First-principles data

Crystal	Symmetry	Functional	Remark	top zone-centre optical mode [cm^-1]	experiment
YAgTe2	I-42d	DFT-PBEsol	without LO-TO splitting	183	-
orthopyroxene magnesium metagermanate	-	DFT-PBEsol	without LO-TO splitting	891	highest zone-centre phonon 903 cm⁻¹ (powder, micro-Raman spectroscopy)